DFT results

[DFT (LDA)] sulvanite Cu3NbSe4 [P-43m]: unit-cell parameter a = 5.511 Å; vs expt.: a = 5.655 Å (powder XRD)
[BLYP] jacobsite (Fe2MnO4): formation enthalpy = -1.47 eV atom⁻¹; vs expt.: formation enthalpy -1230 kJ/mol (298 K, thermochemical tables)
[vdW-DF3-opt2] GdRu2 [P63/mmc]: formation enthalpy = -0.26 eV atom⁻¹; vs expt.: formation enthalpy -65.1 kJ/mol (powder, direct synthesis calorimetry)
[PBE+D3] monoclinic EuO4P: calculated E_g = 0.00 eV